Calculated properties

crystal  symmetry  case  experiment  theory  remark  result
Y4Zr3O12  P-1, #2  -  -  DFT (r2SCAN)  -  heat of formation -3.8 eV atom⁻¹
YCuPdO4  C2/c, #15  -  -  DFT (PBE)  -  total magnetic moment per atom 0.0 Bohr magnetons per atom
Li2EuIn2Ge2  R-3m, #166  -  -  r2SCAN+rVV10  -  average volume per atom 21 A^3/atom
FeCoNi2Al4  P4/mmm, #123  -  -  DFT (r2SCAN)  -  shear modulus G 108 GPa; Young's modulus of elasticity 265 GPa
RbTl4F5  I4/mmm, #139  -  -  HSEsol  -  average volume per atom 22 A^3/atom
omeiite (OsAs2)  Pnnm  -  -  DFT (PBE)  -  bulk modulus 165 GPa
LaIrPtGeSi  P4/nmm  -  -  DFT (r2SCAN)  -  heat of formation -1.1 eV atom⁻¹
Y2Pt2Sn  P4/mbm  no spin  -  DFT (PBE)  -  theoretical density 10.23 g/cm^3; crystal binding energy relative to isolated atoms 5.65 eV atom⁻¹; density of states at the Fermi energy 0.46 per eV per atom
S2Br2  Aea2  -  -  r2SCAN+rVV10  -  heat of formation -0.1 eV atom⁻¹
LaFe2Si2  I4/mmm, #139  spin polarization neglected  -  DFT (r2SCAN)  -  heat of formation -0.4 eV atom⁻¹
Rh2TeBr5  P-1  gap: HSE06, wavelength: 589, thickness: 500  -  r2SCAN+D4 with independent particles and HSE06's gap, where absorption reaches 1 per μm  by direct transitions alone, 0.19 eV above the indirect gap  threshold energy hν for an absorption coefficient of 1 per micron 1.95 eV
orthorhombic CrN  Pmmn  -  CrN (Pnma): bulk modulus 262 GPa (powder, 295 K, synchrotron XRD in a diamond-anvil cell)  DFT (PBE)  -  bulk modulus 251 GPa
Au3I5  I4/m, #87  -  -  r2SCAN+D4  -  average volume per atom 35 A^3/atom
RbMnF5  P4/m, #83  -  -  r2SCAN+U  -  maximum local magnetic moment 2.44 μB; net magnetization 0.00 T; FM stabilisation energy against the most favourable competing order -8 meV per magnetic atom
KMgAlP2  Cmme, #67  -  -  LAK  -  theoretical density 2.12 g/cm^3; signed distance to the hull of all other phases (positive above) -13 meV atom⁻¹
RbTlF3  Fm-3m, #225  -  -  hybrid DFT (HSE06)  -  theoretical band-gap energy 3.0 eV
Bi2OS2  P4/nmm  -  -  rev-vdW-DF2  -  heat of formation -0.8 eV atom⁻¹
CsRuO3  P63/mmc, #194  -  -  r2SCAN+rVV10  -  average volume per atom 18 A^3/atom
CuNi3O4  I4/mmm, #139  -  -  DFT (r2SCAN)  -  average volume per atom 9 A^3/atom
BiF3  R-3  -  BiF3 (phase not stated): density 8.25 g/cm³ (293 K), cohesive energy 3.47 eV per atom (heats of formation)  DFT (PBE)  -  theoretical density 2.45 g/cm^3; signed distance to the hull of all other phases (positive above) 96 meV atom⁻¹; crystal binding energy relative to isolated atoms 3.82 eV atom⁻¹
Na2Mn3Cl8  R-3m, #166  -  -  DFT (PBE)  -  theoretical density 2.55 g/cm^3; signed distance to the hull of all other phases (positive above) 4 meV atom⁻¹; crystal binding energy relative to isolated atoms 3.29 eV atom⁻¹
ThPtGe  Amm2, #38  -  -  DFT (r2SCAN)  -  theoretical density 12.53 g/cm^3; crystal binding energy relative to isolated atoms 6.34 eV atom⁻¹; density of states at the Fermi energy 0.52 per eV per atom
AuSbTe  P63mc, #186  spin polarization neglected  -  r2SCAN+rVV10  -  heat of formation 0.0 eV atom⁻¹
RbAuF4 (rubidium tetrafluoroaurate)  P42/m, #84  -  RbAuF4 (I4/mcm): volume 18.86 Å³/atom (diffraction)  PBE0  -  average volume per atom 30 A^3/atom
Sr2AlRuO6  Fm-3m, #225  -  -  DFT (r2SCAN)  -  net magnetization 0.00 T; FM stabilisation energy against the most favourable competing order -81.5 meV per magnetic atom
CdCO3  R32  gap: HSE06  -  the Bethe-Salpeter equation (on r2SCAN's bands)  -  BSE binding energy of the lowest singlet exciton 1.248 eV; energy offset ΔE of the lowest optically bright exciton from the lowest singlet state 177 meV; total oscillator strength f_tot of the first bright exciton 0.13 per nm³; oscillator strength f of the lowest-energy bright exciton, maximized over light polarization 0.4 per nm³; singlet–triplet energy gap ΔEST 292.8 meV
YbTaO4 (ytterbium tantalate)  P2/c, #13  -  -  DFT (r2SCAN)  -  heat of formation -3.4 eV atom⁻¹
PbFCl-type strontium fluorobromide  -  -  -  PBE0  -  total magnetic moment per atom 0.0 Bohr magnetons per atom
YScS3  Pnma, #62  -  -  DFT (r2SCAN)  -  weight loss as sulfur in the first decomposition step 3.5 %
Cs2Mn3S4  Ibam, #72  -  density 3.86 g/cm³ (orthorhombic, single crystal, X-ray)  DFT (r2SCAN)  -  theoretical density 3.89 g/cm^3; signed distance to the hull of all other phases (positive above) -87 meV atom⁻¹; crystal binding energy relative to isolated atoms 3.87 eV atom⁻¹
LiNi3O6  R3, #146  -  -  DFT (r2SCAN)  -  average volume per atom 9 A^3/atom
Ni2AuAl  P4/mmm, #123  -  -  DFT (r2SCAN)  -  heat of formation -0.4 eV atom⁻¹